DFT results

compound & symmetry & system & functional & remark & result & measured \\
\hline
CeMoO$_4$Cl & Pc, No. 7 & - & DFT-PBEsol & in its own antiferromagnetic order & magnetization M 0.00 Bohr magnetons per atom & - \\
TaNi$_3$ & P2$_1$/m, No. 11 & - & HSE06, corrected for spin-orbit coupling & - & formation energy per atom -0.30 eV atom⁻¹ & - \\
ferberite (iron(II) tungstate) & - & - & optB88-vdW & - & spin magnetic moment of Fe 3.28 μB & ordered moment = 4.75 μB (for Fe, 30 K, neutron powder diffraction) \\
ReB$_4$ (rhenium tetraboride) & P6$_3$/mmc, No. 194 & - & r2SCAN, Reuss's bound at 300 K & - & bulk modulus K 300 GPa & - \\
FeSO4 & Pnma & - & DFT-r2SCAN & - & mean atomic volume 11.8 Å3/atom & volume = 11.81 Å³/atom (293 K, diffraction) \\
trigonal caesium antimony chloride & P321, No. 150 & - & B3LYP & - & calculated E$_g$^dir 3.81 eV & Cs3Sb2Cl9 (orthorhombic beta phase, Pnma): optical gap = 2.86 eV (UV-vis absorption) \\
TiS$_3$ (titanium trisulphide) & P2$_1$/m, No. 11 & - & HSE06+D3 & the highest of several in any direction & ν$_{LO}$(Γ) 589 cm^-1 & - \\
C15 NbCo$_2$ & Fd$\bar{3}$m, No. 227 & - & PBE+D3 & - & formation energy per atom -0.19 eV atom⁻¹ & formation enthalpy = -13.7 kcal/mol, or -0.198 eV/atom (298 K) \\
ZnAs$_2$ (zinc diarsenide) & P2$_1$/c, No. 14 & - & r2SCAN+D3 & - & calculated E$_g$^dir 0.54 eV & band gap = 0.92 eV \\
C40 TaSi2 & P6422 & - & DFT-r2SCAN & - & formation energy per atom -0.46 eV atom⁻¹ & formation enthalpy = -119.2 kJ/mol (298 K) \\
rutile-type manganese difluoride & - & - & PBEsol+U, on the crystal relaxed again in that & the highest polar mode's & ω$_{TO}$(Γ) 352 cm^-1 & - \\
Na$_2$Ti$_2$Sb$_2$O & I4/mmm, No. 139 & - & r2SCAN+D3 & - & spin magnetic moment of Ti 0.51 μB & - \\
CdI2-type TiCl2 & P-3m1 & - & PBE+D3 & - & formation energy per atom -1.54 eV atom⁻¹ & formation enthalpy = -122.4 kcal/mol (298 K, disproportionation equilibrium) \\
MgTe$_2$O$_5$ & Pbcn, No. 60 & - & r2SCANh & - & mean atomic volume 14.5 Å3/atom & volume = 14.44 Å³/atom (295 K, diffraction) \\
AlN (aluminium nitride) & F$\bar{4}$3m, No. 216 & - & BLYP & - & formation energy per atom -1.52 eV atom⁻¹ & AlN (P63mc): formation enthalpy = -318 kJ/mol (298.15 K) \\
zinc-blende CuCl & F-43m & on the r2SCAN+rVV10 structure & DFT-r2SCAN & - & clamped-ion dielectric permittivity ε(∞) 4.53 & electronic permittivity = 3.7 \\
CsCl-type LuPd & - & - & r2SCAN+rVV10 & - & atomization energy per atom 5.46 eV atom⁻¹ & - \\
Ce$_7$Ni$_3$ & P6$_3$mc, No. 186 & - & rVV10 & - & spin magnetic moment of Ce 0.33 μB & - \\
SbSeI (antimony selenide iodide) & Pnma, No. 62 & - & r2SCAN-L & - & mean atomic volume 34.0 Å3/atom & volume = 31.15 Å³/atom (diffraction) \\
α-tricadmium diphosphide & - & on the r2SCAN structure & GLLB-SC & - & calculated E$_g$ 0.46 eV & band gap = 0.53 eV (300 K) \\
LaV$_2$Al$_{20}$ & Fd$\bar{3}$m, No. 227 & - & LAK & - & mean atomic volume 16.6 Å3/atom & volume = 16.99 Å³/atom (293 K, diffraction) \\
zinc-blende manganese monosulfide & - & - & r2SCAN+rVV10 & - & atomization energy per atom 4.37 eV atom⁻¹ & MnS (Fm-3m): cohesive energy = 4.03 eV per atom \\
Pd(IO3)2 & Pbca & - & HSEsol & - & mean atomic volume 14.4 Å3/atom & volume = 14.76 Å³/atom (293 K, diffraction) \\
α-dysprosium sesquisulfide & - & - & B3LYP & 4f levels left out & calculated E$_g$^dir 2.05 eV & band gap = 1.77 eV (orthorhombic) \\